ScPdSi [P-6m2], (11-20) face, 10.6 Å film
functional: DFT (r2SCAN)
remark: doubtful: the cells may differ in a second way, such as a distortion that only some of them made, so their differences needn't come from the stated change
shortest distance between two atoms: 2.410 Å

MgCu2SiS4 [Pmn2_1], Fe_Mg center, 1 in 4
functional: DFT (r2SCAN)
theoretical widest gap near the Fermi level: 0.920 eV
theoretical gap between filled and empty levels: 0.920 eV
experiment: undoped MgCu2SiS4 (Pmn21): band gap = 3.2 eV (powder, UV/Vis/NIR diffuse reflectance)

SrPtZn [P-62m]
functional: DFT (r2SCAN)
volume: 21.9 Å³/atom

Ti4AuSiN2 [P-6m2]
functional: DFT (r2SCAN)
lattice constant a: 3.010 Å
lattice constant c: 13.10 Å

LiSc2RuO6 [P2_1/c], neutral V_Ru center, 40-atom cell
functional: DFT (r2SCAN)
remark: not the ground state
mean outward shift of the defect site's first shell of neighbours: 0.156 Å
largest shift of a host atom: 0.984 Å

Ni6Pd2Sn3Sb [Pmm2]
functional: DFT-PBEsol
theoretical band gap: 0.00 eV

Ti2AlN [P6_3/mmc], Pb_Ti center, 6.25% Pb
functional: DFT (r2SCAN)
density of states within about 0.4 eV of the Fermi level: 0.419 states/eV per atom

Sn2Te3 [R-3m], Se_Te center (3-fold site), 1 in 21
functional: rVV10
substitution energy: -0.23 eV

Na2BiInSe4 [P2/m], neutral Bi_Na center (site 1 of 2), 32-atom cell, from the pure elements
functional: SevenNet-0 (machine-learned potential)
formation energy: 1.47 eV

CuAlSTe [Cc], (010) face, 4.0 Å film
functional: DFT (r2SCAN)
ionization energy: 5.82 eV

Cu2HgGeS2Se2 [Fmm2], Zn substituting for Hg, 1 in 4
functional: hybrid DFT (HSE06)
theoretical widest gap near the Fermi level: 0.969 eV
theoretical gap between filled and empty levels: 0.969 eV

PdAu14In [Amm2], neutral V_Au center (site 1 of 7), 32-atom cell, from the pure elements
functional: DFT (LDA)
remark: doubtful: it includes the strain energy of another functional's geometry
formation energy: 1.44 eV